{"formula": "orthorhombic SiS2", "sg": "Ibam", "case": "-1.5% biaxial strain in the (010) plane", "xc": "SevenNet-0+D3(BJ) (machine-learned potential)", "cell volume per atom [Å³/atom]": 23.3, "experiment": "unstrained SiS2 (Ibam): volume = 24.96 Å³/atom (diffraction)"}
{"formula": "intermetallic In3PtAu2", "sg": "P4/mmm", "xc": "LDA", "cell volume per atom [Å³/atom]": 18.6}
{"formula": "TiInCu2NaSe4", "sg": "P-42m", "xc": "GGA-PBEsol", "conduction-band effective mass [mₑ]": 0.59}
{"formula": "intermetallic CaPt4In2Sn", "sg": "R-3m", "case": "cell parameters taken from CaAu4In2Sn", "xc": "BLYP", "remark": "doubtful", "average DOS within approximately ±0.2 eV of the Fermi level [states/eV per atom]": 0.386}
{"formula": "In2B2PSb3", "sg": "P-4m2", "xc": "TPSS", "remark": "doubtful: it includes the strain energy of another functional's geometry", "E_form [eV per atom]": 0.30}
{"formula": "GeSSe", "sg": "P63mc", "xc": "HSE", "calculated E_g [eV]": 0.56}
{"formula": "Ag2UF8 (silver uranium fluoride)", "sg": "I4/mmm", "xc": "r²SCAN", "E_form [eV per atom]": -2.65}
{"formula": "Ta2TiO6 (tantalum titanium oxide)", "sg": "C2/m", "case": "C2/m site ordering, fraction of unlike pairs = 67%", "xc": "GGA-PBEsol", "net spin moment [μB/atom]": 0.08}